Calculated properties

| compound | space group | system | experiment | functional | remark | result |
|---|---|---|---|---|---|---|
| Y2SiGeO7 | Cm | - | - | MACE-MPA-0+D3(BJ) (machine-learned potential) | - | B0 128 GPa |
| Pt2NiCuAl5 | P3m1 | +0.75% uniaxial strain along [0001] | - | GGA-PBEsol | - | average transverse strain -0.331 % |
| LaF3 (lanthanum fluoride) | Pnma | +0.5% uniaxial strain along [100] | unstrained LaF3 (hexagonal, P-3c1): density = 5.94 g/cm³ | GGA-PBE | - | length of lattice vector a 7.033 Å; length of lattice vector b 7.361 Å; length of lattice vector c 4.549 Å; crystallographic density Dx 5.525 g/cm3; average nearest-neighbor distance 2.463 Å; minimum first-shell coordination distance d_min of La 2.459 Å |
| RbKSn2O3 | R-3m | -1% biaxial strain in the (0001) plane | - | GGA-PBEsol | - | length of lattice vector a 6.034 Å; length of lattice vector c 14.40 Å; crystallographic density Dx 4.498 g/cm3; average nearest-neighbor distance 2.316 Å; minimum first-shell coordination distance d_min of O 2.046 Å; distance from O to its farthest first-shell neighbor 2.046 Å |
| W4AlC3 | P63/mmc | - | - | MACE-MPA-0 (machine-learned potential) | - | shear modulus (VRH average) 105.6 GPa; Young's modulus E in the Hill approximation 280.6 GPa; c11 402.2 GPa; c12 206.7 GPa; c13 213.5 GPa; c33 383.2 GPa |
| α-silicon nitride | - | -1.5% biaxial strain in the (11-20) plane, other dimensions held | unstrained Si3N4 (P31c): optical gap = 5.6 eV (powder, diffuse reflectance edge) | GGA-PBEsol | - | computed minimum vertical band gap 4.522 eV |
| CdMnS2 | Cm | -1.2% uniaxial strain along [100] | - | DFT-LDA | - | CBM effective mass 0.24 mₑ |
| MoReCo2P2 | Pmn21 | - | - | PET-OMat-S (machine-learned potential) | - | lowest optical-branch frequency at the BZ center (negative for an imaginary mode) 118.8 cm^-1 |
| NaAlI4 (sodium tetraiodoaluminate) | - | sheet | - | HSE | - | ionization potential (IP) 6.4 eV |
| La2RuAlO6 | I4/m | -0.5% biaxial strain in the (001) plane | - | GGA-PBEsol | - | cell volume per atom 11 Å³ per atom |
| GeS | - | sheet | - | GGA-PBE | - | length of lattice vector a 3.653 Å; average nearest-neighbor distance 2.422 Å; vertical distance between the top and bottom atoms 2.551 Å; minimum first-shell coordination distance d_min of S 2.422 Å; distance from S to its farthest first-shell neighbor 2.465 Å |
| AgGaSSe | P-6m2 | - | - | r2SCAN+D3(BJ) | - | E_f -0.2 eV/atom |
| trigonal Se | P3221 | +1% biaxial strain in the (0001) plane, other dimensions held | - | PBE+D3(BJ) | - | lowest optical-branch frequency at the BZ center (negative for an imaginary mode) 121.0 cm^-1 |
| Li2Co3NbO8 | R-3m | - | - | GGA-PBE | - | length of lattice vector a 5.836 Å; length of lattice vector c 14.03 Å; crystallographic density Dx 4.956 g/cm3; average nearest-neighbor distance 1.931 Å |
| PbSbAsO6 | P312 | +2.4% biaxial strain in the (0001) plane | - | PET-OMAD-S (machine-learned potential) | - | energy difference ΔE with respect to the unstrained lattice 13.47 meV atom⁻¹; half-trace of the in-plane stress tensor (compression negative) 6.414 GPa |
| Pd4InBi | P-6m2 | at 8 GPa | - | rSCAN | - | computed band gap 0.0 eV |
| Si (silicon) | - | - | smallest direct gap = 3.35 eV (diamond structure, at Gamma point) | HSE | - | computed minimum vertical band gap 3.310 eV |
| AuAgHg2 | Pmm2 | -1.5% biaxial strain in the (001) plane | - | r²SCAN | - | computed band gap 0.0 eV |
| Li2ZnSnS4 | I-42m | - | Li2ZnSnS4 (phase not stated): density = 3.173 g/cm³ (calculated from X-ray cell) | GGA-PBE | - | crystallographic density Dx 3.119 g/cm3; average nearest-neighbor distance 2.396 Å; length of lattice vector a 5.472 Å; length of lattice vector c 11.60 Å; minimum pair distance r_min around Sn sites 2.433 Å |
| Tl2BiSbTe4 | C2/m | +0.75% uniaxial strain along [100] | - | GGA-PBE | - | length of lattice vector a 16.16 Å; length of lattice vector b 4.521 Å; length of lattice vector c 7.841 Å; crystallographic density Dx 7.341 g/cm3; average nearest-neighbor distance 3.201 Å; minimum first-shell coordination distance d_min of Sb 3.110 Å |
| Nb2FePt3 | R-3m | - | - | MACE-MPA-0 (machine-learned potential) | not the ground state | E_f -0.3 eV/atom |
| MoTaSe4 | - | sheet | - | GGA-PBE | - | E_f -0.7 eV/atom |
| LiZn3 | P63/mmc | - | - | revPBE | - | cell volume per atom 14 Å³ per atom |
| PbSnCdS3 | I4mm | - | - | GGA-PBEsol | - | E_f -0.5 eV/atom |
| half-Heusler TiNiSi | - | - | - | GGA-PBEsol | doubtful | ε∞ (isotropic average) 21.31; n_avg (long-wavelength limit, mean over directions) 4.617 |
| AgCu5Sn2 | Pm | +2.4% uniaxial strain along [001] | - | SevenNet-0 (machine-learned potential) | - | cell volume per atom 15 Å³ per atom |
| AsAlNP | R3m | - | - | PET-MAD-S 1.6 (machine-learned potential) | - | lowest optical-branch frequency at the BZ center (negative for an imaginary mode) -173.5 cm^-1 |
| SrCu2Ge2 | I4/mmm | - | - | GGA-PBE | - | computed band gap 0.0 eV |
| GeSb2SeTe3 | R3m | - | - | vdW-DF | - | E_f -0.2 eV/atom |
| Bi2RuFeO6 | R3 | +1.6% uniaxial strain along [0001] | - | r²SCAN | - | average transverse strain -0.378 % |
| α-lithium aluminum oxide | - | +2.4% uniaxial strain along [1-100], other dimensions held | - | rigid-ion Morse (force field) | without LO-TO splitting | highest Γ-point phonon frequency 829 cm^-1 |
| GaS | - | sheet, +3% biaxial strain in its plane | - | GGA-PBEsol | - | ionization potential (IP) 6.1 eV |